Calculated properties

wurtzite aluminum arsenide, -2% [0001] uniaxial strain by DFT (PBEsol) (remark: without LO-TO splitting) → ω_max(Γ) 365 1/cm; vs observed: unstrained AlAs (zinc blende, F-43m): highest zone-centre phonon = 363 cm⁻¹ (Raman)
zinc metastannate (space group I4/mcm, tetragonal) by SevenNet-0 (machine-learned potential) (remark: without LO-TO splitting) → ω_max(Γ) 868 1/cm
KNaCeCl₆ (space group Cm, monoclinic) by MACE-MPA-0 (machine-learned potential) (remark: without LO-TO splitting) → ω_max(Γ) 271 1/cm
Ti₂MoNi (space group P4/mmm, tetragonal) by MACE-MPA-0 (machine-learned potential) (remark: without LO-TO splitting) → ω_max(Γ) 277 1/cm
Rb2InH5 (space group P4/mmm) by PET-OMAD-S (machine-learned potential) (remark: without LO-TO splitting) → ω_max(Γ) 1326 1/cm
Tl₄CdHgSi₂S₈ (space group P4̄2m, tetragonal) by PET-OMat-S (machine-learned potential) (remark: without LO-TO splitting) → ω_max(Γ) 475 1/cm
tetragonal BTO, uniaxially strained by +2.4% along [110], zero transverse strain by DFT (PBEsol) (remark: without LO-TO splitting) → ω_max(Γ) 511 1/cm; vs observed: unstrained BaTiO3 (P4mm): highest zone-centre phonon = 515 cm⁻¹ (single crystal, Raman)
PmPo (space group Fm3̄m, cubic) by DFT (r2SCAN) (remark: without LO-TO splitting) → ω_max(Γ) 125 1/cm
Mg₂TeO₅ (space group C2/c, monoclinic) by MACE-MPA-0 (machine-learned potential) (remark: without LO-TO splitting) → ω_max(Γ) 706 1/cm
Ni7Pb (space group Fm-3m) by PET-OMat-S (machine-learned potential) (remark: without LO-TO splitting) → ω_max(Γ) 290 1/cm
In₂Al₄N₃As₃ (space group P3m1, trigonal) by PET-OMat-S (machine-learned potential) (remark: without LO-TO splitting) → ω_max(Γ) 694 1/cm
Ti2N2S (space group Cmc21), +2% uniaxial strain along [001] by DFT (PBEsol) (remark: without LO-TO splitting) → ω_max(Γ) 774 1/cm
Mn2STe (space group I-42d) by DFT (PBEsol) (remark: not the ground state; without LO-TO splitting) → ω_max(Γ) 302 1/cm
FeRh₄AuGa₂ (space group P4/mmm, tetragonal) by DFT-LDA (remark: without LO-TO splitting) → ω_max(Γ) 260 1/cm
NiZnAs (space group F4̄3m, cubic) by PET-OMat-S (machine-learned potential) (remark: without LO-TO splitting) → ω_max(Γ) 209 1/cm
Hf4CoGa (space group P4/mcc) by SevenNet-0 (machine-learned potential) (remark: without LO-TO splitting) → ω_max(Γ) 240 1/cm
β-InSe (space group P63/mmc) by rev-vdW-DF2 (remark: without LO-TO splitting) → ω_max(Γ) 219 1/cm; vs observed: highest zone-centre phonon = 227 cm⁻¹ (micro-Raman at room temperature)
K₂O₈IBr (space group I4̄m2, tetragonal) by DFT (PBEsol) (remark: without LO-TO splitting) → ω_max(Γ) 864 1/cm
Nb₃MoRu₂ (space group P4/mmm, tetragonal) by DFT (PBEsol) (remark: without LO-TO splitting) → ω_max(Γ) 249 1/cm
Pt2NiCu9 (space group Cmmm) by EAM (force field) (remark: without LO-TO splitting) → ω_max(Γ) 284 1/cm
LuHgPb (space group P6₃/mmc, hexagonal) by DFT (PBEsol) (remark: without LO-TO splitting) → ω_max(Γ) 125 1/cm
Hf₃GeSn₂ (space group P3m1, trigonal) by MACE-MPA-0 (machine-learned potential) (remark: without LO-TO splitting) → ω_max(Γ) 230 1/cm
Mo4Co2NiAg (space group Pmm2) by DFT (PBEsol) (remark: without LO-TO splitting) → ω_max(Γ) 270 1/cm
PbCd2SeTe2 (space group Cm) by PET-OMAD-S (machine-learned potential) (remark: without LO-TO splitting) → ω_max(Γ) 182 1/cm